DFT results

crystal, symmetry, case, method, remark, volume [Å³ per atom], experimental value
tetragonal Al1 Fe2 Mo1, "I4/mmm, #139", -, MACE-MPA-0 (machine-learned potential), doubtful, 13, -
monoclinic Ge1 Pt4 Si3, "Pm, #6", +1% (010) biaxial strain, DFT (PBEsol), -, 15, -
orthorhombic Hf2 Rh1 V1, "Cmmm, #65", -, MACE-MPA-0 (machine-learned potential), -, 18, -
triclinic Ge3 N8 Si1 Zn4, "P1, #1", -, DFT (PBE), -, 12, -
BiAlO3, P63/mmc, -, DFT (PBE), -, 13, -
ω-WB₂, -, -, DFT (PBEsol), -, 9, volume = 8.91 Å³/atom (diffraction)
monoclinic Al1 Ga2 In1 O6, "Cm, #8", -1.5% (010) biaxial strain, SevenNet-l3i5 (machine-learned potential), -, 11, -
Rh2Sn, Pnma, +1% uniaxial strain along [010], PET-OMat-S (machine-learned potential), -, 16, unstrained Rh2Sn (Pnma): volume = 15.94 Å³/atom (diffraction)
orthorhombic As2 Cd1 Ge1, "Aem2, #39", -, DFT (PBEsol), -, 25, -
cubic Sn1 Ti3, "Pm3̄m, #221", under uniaxial strain of +1.5% in the [001] direction, DFT (PBE), -, 18, -
tetragonal Fe2 Pd9 Pt1, "P4/mmm, #123", -, PET-OMat-S (machine-learned potential), -, 15, -
trigonal Mg1 O3 Zn2, "P3m1, #156", -, MACE-MPA-0 (machine-learned potential), -, 12, -
trigonal As1 In6 P5, "P3m1, #156", -, GFN1-xTB (tight binding), -, 27, -
HfGeSi2O8, Pmmm, -, DFT (PBEsol), -, 10, -
CaCdCo4O8, F-43m, -, MACE-MPA-0 (machine-learned potential), -, 11, -
orthorhombic Lu1 Ni1 Si3, "Cmmm, #65", -, DFT (PBE), -, 16, -
trigonal Te, -, -, PBE+D4+SOC, -, 32, volume = 34.00 Å³/atom (diffraction)
trigonal Ga4 S3 Se1, "P3m1, #156", +0.8% (0001) biaxial strain, PET-MAD-S 1.6+D3(BJ) (machine-learned potential), -, 22, -
monoclinic As2 Ba1 Ni2, "C2/m, #12", -, RPBE, -, 21, -
tetragonal O4 Sc1 Ta1, "I4̄m2, #119", -, DFT (PBE), -, 13, -
trigonal Mg1 O5 Zn4, "P3m1, #156", under uniaxial strain of +3% in the [11̄00] direction, rigid-ion Morse (force field), -, 12, -
rhombohedral Cu2 F1 P1, "R3̄m, #166", at 6 GPa, DFT (PBEsol), -, 12, -
zinc-blende SnC, -, at 8 GPa, PET-OMat-S (machine-learned potential), -, 15, -
CrB-type CuZr, -, -, PET-MAD-S 1.6 (machine-learned potential), -, 18, -